First-principles data

| crystal | symmetry | system | method | remark | result | experiment |
|---|---|---|---|---|---|---|
| bismuth zinc zirconium oxide (Bi$_2$ZnZrO$_6$) | P2$_1$ | - | r2SCAN+rVV10 | - | theoretical density 8.12 g/cm³; energy above the lowest-energy combination of other phases 59 meV per atom; E$_{coh}$ per atom 5.07 eV atom⁻¹ | - |
| Ta$_4$Mn$_5$CoAl$_2$ intermetallic | P$\bar{4}$m2 | (110) facet | r2SCAN | - | E$_{surf}$ 2.4 J/m2 | - |
| CuZr2O5 | Cmmm | - | r2SCAN | - | net magnetization 0.0 μB per atom | - |
| Lu2ZrO5 | I-4m2 | - | r2SCAN | - | net magnetization 0.0 μB per atom | - |
| diiron nitride | P$\bar{1}$ | - | r2SCAN | - | G 78 GPa; Young's modulus (Y) 203 GPa | - |
| manganese gallium silicide (MnGa$_2$Si$_3$) | Cm | - | r2SCAN | the magnetic order is undecided | net magnetization 0.1 μB per atom | - |
| CuGe2O5 | Pmma | - | r2SCAN+rVV10 | - | V/N 10 Å³ per atom | - |
| spinel silicon nitride | - | - | r2SCAN | - | net magnetization 0.0 μB per atom | - |
| bismuth molybdenum oxide (BiMoO$_3$) | P$\bar{1}$ | - | r2SCAN+rVV10 | - | theoretical density 7.64 g/cm³; energy above the lowest-energy combination of other phases 73 meV per atom; E$_{coh}$ per atom 5.13 eV atom⁻¹; D(E$_F$) 0.28 per eV per atom | - |
| Th$_5$FePd$_{14}$ intermetallic | C2/m | - | r2SCAN | - | V/N 18 Å³ per atom | - |
| Zr6MnRu3Al2O2 | Imm2 | (001) surface | r2SCAN | - | E$_{surf}$ 2.1 J/m2 | - |
| Ti$_4$CrGa$_3$ intermetallic | I4/mcm | - | r2SCAN | - | largest atom-resolved magnetic moment 2.88 μB; magnetization 0.28 T; magnitude of the spin polarization at the Fermi level 52 %; E(lowest non-FM order) − E(FM) -331 meV per magnetic atom | - |
| Li$_{12}$Ba$_6$Fe$_6$InAl$_5$As$_{16}$P$_2$ | Pmm2 | - | r2SCAN | - | net magnetization 0.0 μB per atom | - |
| LaCr3 | C2/m | compare: elements | BEEF-vdW | - | BEEF-vdW formation energy 0.382 eV atom⁻¹; standard deviation σ$_{BEEF}$ of the formation energy E$_f$ 0.235 eV atom⁻¹ | - |
| TiCo$_5$Bi intermetallic | P3 | - | r2SCAN | - | ΔE$_f$ -0.1 eV atom⁻¹ | - |
| chromium titanium oxide (CrTiO$_4$) | Cmmm | u: 8.0, double counting: following, bands: r2scan, kelvin: 600 | r2SCAN+DMFT at 600 K with U = 8 eV | - | percentage of magnetic-ion-derived states at the poorer edge of the DMFT gap E$_g$, reported as 0 if E$_g$ is zero or set by a wide band 0.00 % | - |
| tungsten disulphide | P$\bar{6}$m2 | - | r2SCAN+rVV10 | the crystal is unstable | −ΔE$_{rxn}$ for O$_2$ uptake 4.44 eV per molecule | - |
| gadolinium titanium oxide (GdTiO$_3$) | Cmcm | - | r2SCAN+U | - | net magnetization 0.0 μB per atom | GdTiO3 (Pnma): saturation moment per atom 1.216 μB (single crystal, 5 K, vibrating-sample magnetometry at 9 T) |
| ordered Hg$_{0.25}$Cd$_{0.75}$Te | I$\bar{4}$2m | - | G0W0 with spin-orbit coupling | - | calculated bandgap energy 1.0 eV | Hg0.25Cd0.75Te (alloy, F-43m): optical gap 1.03 eV (film, electrodeposited, annealed at 300 C, optical absorption) |
| beryllium tungsten nitride (BeWN$_2$) | P3m1 | - | r2SCAN | - | calculated bandgap energy 0.0 eV | - |
| strontium lanthanum rhenium oxide (SrLa$_2$Re$_4$O$_{12}$) | R3 | - | HSE06 | - | V/N 13 Å³ per atom | - |
| cadmium aluminum tin arsenide (CdAl$_2$SnAs$_4$) | I$\bar{4}$2m | - | r2SCAN+rVV10 | - | net magnetization 0.0 μB per atom | - |
| yttrium zirconium nickel silicide (Y$_2$ZrNi$_3$Si$_3$) | P$\bar{6}$m2 | - | r2SCAN | - | ΔE$_f$ -0.8 eV atom⁻¹ | - |
| Li$_2$CuAsS$_4$ | I$\bar{4}$ | - | HSE06 | - | calculated bandgap energy 2.4 eV | - |